Simulation summary

orthorhombic CrHfCN [Imma]; PBEsol+DMFT; long-time d-shell moment in the paramagnet (maximum over sites): 2.556 Bohr magnetons; max. d-shell μ_inst: 2.930 Bohr magnetons
monoclinic ordered In0.25Al0.75P0.5Sb0.25As0.25 [Cm], +2% biaxial strain in the (100) plane; r2SCAN; reciprocal of the direction-averaged inverse hole effective mass: 0.246 m_0; elastic strain energy: 9.265 meV per atom; mean in-plane stress (negative in compression): 2.966 GPa
monoclinic Zr3Te2Se [C2/m]; r2SCAN+D3(BJ); mean Zr-site bond distance (CN = 9): 3.041 angstrom
trigonal LaErLi2Si2 [P-3m1], on the lattice of LaErCu2Si2; r2SCAN; density of states N(E) averaged over approximately EF ± 0.2 eV: 0.326 states/eV per atom; degree of spin polarisation around EF: -22.61 %; maximum atom-resolved spin moment: 2.998 Bohr magnetons
trigonal AuIn2SnBi [P3m1]; r2SCAN+rVV10 (remark: doubtful: it includes the strain energy of another functional's geometry); ΔHf: 0.0 eV per atom
SrScAg2Ga2 [P-3m1]; PBEsol; density of states N(E) averaged over approximately EF ± 0.2 eV: 0.504 states/eV per atom
hexagonal InLiO2 [P63/mmc], on the lattice of YLiO2; HSE06; theoretical band gap Eg: 2.8 eV [measured: InLiO2 (I41/amd): optical gap = 4.0 eV (from a Tauc plot, at an unstated temperature, by diffuse reflectance, on a powder)]
rhombohedral ordered AlP0.4As0.2Sb0.4 [R3m], R3m order with 14% unlike pairs; PBEsol; theoretical band gap Eg: 0.2 eV
SrPdIn3Ga [Cm], -1% uniaxial strain along [010]; r2SCAN; distance from palladium to the furthest atom in its first coordination sphere: 2.820 angstrom
tetragonal CaTiO3 (calcium titanium trioxide) [P4/mbm]; r2SCAN; ΔHf: -3.5 eV per atom [measured: CaTiO3 (orthorhombic perovskite, Pnma): formation enthalpy = -1660.6 kJ/mol (298 K)]
trigonal ordered TiS1.5Se0.25Te0.25 [P3m1]; vdW-DF-cx (remark: doubtful: it includes the strain energy of another functional's geometry); ΔHf: -1.5 eV per atom
AgAuIn2Te4 [I-42m]; HSE06; theoretical band gap Eg: 0.3 eV